Computed values

LDA predicts that B3 beryllium telluride has a lattice constant a of 5.556 Å. In the lab, it shows a = 5.617 Å.
r²SCAN0 gives LuMnO3 [P63cm] a lattice constant a of 6.010 Å and a unit-cell edge length c of 11.320 Å. Experimentally, it has a = 6.046, c = 11.367 Å (300 K, neutron powder diffraction).
MS2 gives corundum (aluminum oxide) a lattice constant a of 4.758 Å and a unit-cell edge length c of 12.970 Å. Measurements on Al2O3 (R-3c) find a = 4.763, c = 13.003 Å (hexagonal, single crystal).
RPBE gives antifluorite Be2B [Fm-3m] a lattice constant a of 4.603 Å. Experiment gives it a = 4.663 Å (anti-fluorite, 298 K).
optB88-vdW predicts that BaHgS2 [Pmc21, orthorhombic] has a lattice constant a of 4.235 Å, a b lattice parameter of 14.468 Å and a unit-cell edge length c of 7.373 Å. Experiment gives BaHgS2 (Pmc21) a = 4.217, b = 14.409, c = 7.335 Å (296 K, diffraction, on the paper's own axes).
MS2 gives Si2Th3 [P4/mbm, tetragonal] a lattice constant a of 7.763 Å and a unit-cell edge length c of 4.118 Å. Experimentally, Si2Th3 (P4/mbm) has a = 7.841, c = 4.166 Å (tetragonal).
AM05 gives AlPd2 [Pnma, orthorhombic] a lattice constant a of 5.373 Å, a b lattice parameter of 4.050 Å and a unit-cell edge length c of 7.771 Å.
MS2 gives orthorhombic YF3 [Pnma] a lattice constant a of 6.373 Å, a b lattice parameter of 6.871 Å and a unit-cell edge length c of 4.379 Å. When it is measured, a = 6.354, b = 6.854, c = 4.395 Å (diffraction, on the paper's own axes).
r²SCAN+D3 gives KS8Sb5 [Pc, monoclinic] a lattice constant a of 8.183 Å, a b lattice parameter of 19.417 Å, a unit-cell edge length c of 12.068 Å and an angle β between lattice vectors a and c of 131.19 deg.
PBE+D3 predicts that B6LaNi12 [Cmc21, orthorhombic] has a lattice constant a of 9.521 Å, a b lattice parameter of 7.340 Å and a unit-cell edge length c of 10.969 Å. Experiment gives it a = 9.598, b = 7.414, c = 11.075 Å (diffraction, on the paper's own axes).
revPBE+D3 gives nantokite (cuprous chloride) a lattice constant a of 5.318 Å. Experimentally, it has a = 5.406 Å (γ, cubic, 298 K).
HSE06 predicts that calcium acetylide [I4/mmm, tetragonal] has a lattice constant a of 3.880 Å and a unit-cell edge length c of 6.384 Å. When it is measured, a = 3.89, c = 6.38 Å.
AM05 predicts that orthorhombic silicon phosphide [Cmc21, orthorhombic] (remark: it relaxed far from the starting structure) has a lattice constant a of 3.501 Å, a b lattice parameter of 20.357 Å and a unit-cell edge length c of 22.941 Å. When it is measured, a = 3.526, b = 20.563, c = 13.666 Å (single crystal, 293 K, single-crystal X-ray diffraction, on the paper's own axes).
LDA predicts that C14 Laves phase Fe2Nb has a lattice constant a of 4.667 Å and a unit-cell edge length c of 7.636 Å. In the lab, it shows a = 4.83, c = 7.89 Å (C14).
HSEsol gives 2H-tungsten diselenide a lattice constant a of 3.258 Å and a unit-cell edge length c of 13.381 Å. When WSe2 (P63/mmc) is measured, a = 3.28 Å.
r²SCAN0 gives C15 LaPt2 [Fd-3m] a lattice constant a of 7.786 Å. Experiment gives it a = 7.776 Å (C15).
r²SCAN+D4 gives CdCsGdSe3 [Cmcm, orthorhombic] a lattice constant a of 4.295 Å, a b lattice parameter of 15.952 Å and a unit-cell edge length c of 11.194 Å. In the lab, it shows a = 4.278, b = 15.832, c = 11.155 Å (153 K, diffraction, on the paper's own axes).
OFR2 gives Ta5Ge3 [I4/mcm] a lattice constant a of 6.602 Å and a unit-cell edge length c of 11.963 Å. Measurements on it find a = 6.599, c = 12.01 Å (α).
vdW-DF2 predicts that KYbSiS4 [P21] has a lattice constant a of 6.629 Å, a b lattice parameter of 6.780 Å, a unit-cell edge length c of 8.583 Å and an angle β between lattice vectors a and c of 107.36 deg. Experiment gives it a = 6.316, b = 6.557, c = 8.571 Å (single crystal, 298 K, single-crystal X-ray diffraction, on the paper's own axes).
LAK predicts that AgCs2S4V [Fddd, orthorhombic] has a lattice constant a of 5.989 Å, a b lattice parameter of 14.193 Å and a unit-cell edge length c of 24.345 Å. Measurements on it find a = 5.846, b = 13.943, c = 24.241 Å (diffraction, on the paper's own axes).
r²SCAN+D4 predicts that BaGa2Ge2O8 [P21/c, monoclinic] has a lattice constant a of 8.794 Å, a b lattice parameter of 9.920 Å, a unit-cell edge length c of 9.287 Å and an angle β between lattice vectors a and c of 90.28 deg.
HSE06 gives alpha-Ti [P63/mmc] a lattice constant a of 2.927 Å and a unit-cell edge length c of 4.632 Å. When it is measured, a = 2.95, c = 4.683 Å (α, hcp).
PBE0 predicts that gadolinium dicarbide [I4/mmm, tetragonal] has a lattice constant a of 3.727 Å and a unit-cell edge length c of 6.249 Å. In the lab, it shows a = 3.718, c = 6.275 Å (α, tetragonal CaC2 type).
PBEsol gives ilmenite NiTiO3 [R-3] a lattice constant a of 5.004 Å and a unit-cell edge length c of 13.559 Å. Measurements on NiTiO3 (R-3) find a = 5.03, c = 13.784 Å (295 K, powder X-ray diffraction).
PBE gives laurite (ruthenium disulphide) a lattice constant a of 5.650 Å. As measured, RuS2 (Pa-3) has a = 5.609 Å.
BEEF-vdW predicts that α-lithium nitride has a lattice constant a of 3.650 Å and a unit-cell edge length c of 3.882 Å. Experimentally, it has a = 3.648, c = 3.875 Å (α).
HSE06+D3 predicts that rhenium heptoxide [P212121, orthorhombic] (remark: D3 may have made this false) has a lattice constant a of 5.412 Å, a b lattice parameter of 12.480 Å and a unit-cell edge length c of 15.199 Å. Experimentally, it has a = 5.448, b = 12.508, c = 15.196 Å (diffraction, on the paper's own axes).
revPBE gives potassium tetraborate [P-1, triclinic] a lattice constant a of 6.651 Å, a b lattice parameter of 9.973 Å, a unit-cell edge length c of 10.665 Å, an α of 89.01 deg, an angle β between lattice vectors a and c of 77.30 deg and a γ of 78.96 deg.
revPBE+D3 predicts that ErPdBi [F-43m] has a lattice constant a of 6.572 Å. In experiments on ErPdBi (F-43m), a = 6.595 Å (300 K, powder X-ray diffraction).
rev-vdW-DF2 predicts that RbH2PO4 [I-42d] has a lattice constant a of 7.565 Å and a unit-cell edge length c of 7.255 Å. In the lab, it shows a = 7.586, c = 7.254 Å (paraelectric tetragonal, 150 K, 5 K above Curie temperature, neutron diffraction).
SCAN predicts that ClO3PbV [Pnma, orthorhombic] has a lattice constant a of 10.138 Å, a b lattice parameter of 5.261 Å and a unit-cell edge length c of 7.156 Å. Experimentally, it has a = 10.03, b = 5.273, c = 7.173 Å (295 K, powder X-ray diffraction, on the paper's own axes).
PBEsol predicts that potassium triborate [P21/c, monoclinic] has a lattice constant a of 9.330 Å, a b lattice parameter of 6.667 Å, a unit-cell edge length c of 21.146 Å and an angle β between lattice vectors a and c of 94.15 deg.